Calculated properties

| crystal | space group | system | method | atomic volume [Å3/atom] | expt. |
|---|---|---|---|---|---|
| NiSi3Ta | P2/m, no. 10 | - | DFT-PBEsol | 14.0 | - |
| In2SSe2 | I41md, no. 109 | at 2 GPa | DFT-PBEsol | 30.1 | - |
| A15 AlV3 | - | - | DFT-HSE06 | 13.4 | - |
| Rb2MgCl2Br2 | I4/mmm | - | SevenNet-l3i5 (machine-learned potential) | 32.0 | - |
| CS14 | R-3m, no. 166 | - | MACE-MPA-0+D3(BJ) (machine-learned potential) | 25.9 | volume = 25.30 Å³/atom (diffraction) |
| thortveitite-type indium germanate | - | - | DFT (LDA) | 12.8 | volume = 12.73 Å³/atom (300 K, diffraction) |
| Co3Mo3Pt | R3m, no. 160 | at 8 GPa | MACE-MPA-0 (machine-learned potential) | 13.3 | - |
| PdSn3 | Pmmn | - | DFT-r2SCAN | 23.4 | PdSn3 (Cmce): volume = 22.60 Å³/atom (diffraction) |
| In3Mg2MnS8 | R-3m, no. 166 | - | MS2 | 21.6 | - |
| PdNb2Se6 | C2/m | +0.75% biaxial strain in the (100) plane | r²SCAN+D3(BJ) | 22.0 | - |
| Ba2LaRuO6 | R-3 | +0.8% uniaxial strain along [1-100] | SevenNet-l3i5 (machine-learned potential) | 16.2 | unstrained Ba2LaRuO6 (P-1): volume = 15.59 Å³/atom (diffraction) |
| CuRu5W2 | Amm2, no. 38 | - | r²SCAN+rVV10 | 13.7 | - |
| In2N2OSZn2 | Pm, no. 6 | - | SevenNet-l3i5 (machine-learned potential) | 16.3 | - |
| CoPt2 | Immm | spins parallel | DFT-PBEsol | 13.7 | - |
| Fe2MnNi | Fm-3m, no. 225 | - | MS-PBEl | 11.4 | - |
| MoNb2NiTi2 | P4mm, no. 99 | -1.5% biaxial strain in the (110) plane | DFT-PBEsol | 15.3 | - |